Calculated properties

Q: What does PET-OMat-S (machine-learned potential) give for monoclinic ordered PdNiGe0.5Si1.5 (Pm, monoclinic)?
A: The lowest zone-centre optic mode frequency (negative when imaginary) is 97.51 cm^-1.

Task: estimate the PBEsol result for tetragonal ordered Sn0.0625Si0.4375Ge0.5 (P-4m2, tetragonal) (at 6 GPa).
Answer: unit-cell edge length a 3.879 Å, c 21.92 Å, crystal density 4.513 g/cm³, average nearest-neighbor distance 2.363 Å, smallest first-neighbour distance of tin 2.524 Å and d_max from Sn to its first coordination shell 2.524 Å

Q: What does LAK give for tetragonal HfMoO5 (I4mm, tetragonal) (remark: doubtful: it includes the strain energy of another functional's geometry)?
A: The ΔEf is -2.7 eV/atom.

Task: estimate the MACE-MPA-0 (machine-learned potential) result for Pb3Cd2S4Se (R3m).
Answer: bulk modulus K 53 GPa

Task: estimate the PBE0 result for rhombohedral SbInSe2Te (R3m, rhombohedral) (remark: doubtful: the step to a band edge, which was taken from another method's bands, may not hold here).
Answer: computed direct band gap 0.979 eV

Task: estimate the r²SCAN result for rhombohedral zirconium germanate (R-3m, rhombohedral) (+3.6% shear strain between [1-100] and [0001]).
Answer: average nearest-neighbor distance 1.786 Å, smallest first-neighbour distance of oxygen 1.726 Å and d_max from O to its first coordination shell 1.957 Å

Task: estimate the PBE result for Mn3Si (Pm-3m).
Answer: electronic density of states near the Fermi level (within about 0.2 eV) 1.045 states/eV per atom, mean Fermi velocity ⟨vF⟩ 1.862 10⁵ m/s, spin polarisation of the electronic states near the Fermi level 62.84 % and maximum local spin moment 1.643 μB
Measurements on Mn3Si (Fm-3m) find an ordered moment of 1.72 μB (single crystal, for Mn, single-crystal neutron diffraction).

Q: What does PBE give for Pt5RuGe2Si (Pm)?
A: The electronic density of states near the Fermi level (within about 0.2 eV) is 0.544 states/eV per atom.

Task: estimate the PBE+D3(BJ) result for Mg2PI (R3m).
Answer: CBM effective mass 0.19 m_e

Q: What does rev-vdW-DF2 give for AlB5N6 (Amm2) (remark: doubtful: it includes the strain energy of another functional's geometry)?
A: The ΔEf is -1.1 eV/atom.

Q: What does MACE-MPA-0 (machine-learned potential) give for orthorhombic Hf2CAl (Imm2, orthorhombic)?
A: The lowest zone-centre optic mode frequency (negative when imaginary) is 86.43 cm^-1.

Task: estimate the rVV10 result for hexagonal AgInPCl (P-6m2, hexagonal) (at 2 GPa).
Answer: volume per atom 26 Å³ per atom

Q: What does r²SCAN give for monoclinic In6Se7 (P21/m, monoclinic)?
A: The ΔEf is -0.6 eV/atom.

Q: What does HSE06@PBE give for tetragonal In2GaBAs4 (I-4, tetragonal) (+2% biaxial strain in the (100) plane)?
A: The computed direct band gap is 0.834 eV.

Q: What does PBEsol give for tetragonal HfSnSi2O8 (I-4m2, tetragonal) (-1.2% biaxial strain in the (001) plane)?
A: The E_strained − E_unstrained is 3.798 meV atom⁻¹ and the mean in-plane stress σ∥ (positive = tensile) is -4.644 GPa.

Q: What does HSE06 give for cubic perovskite KMgF3 (Pm-3m)?
A: The computed band gap is 9.2 eV.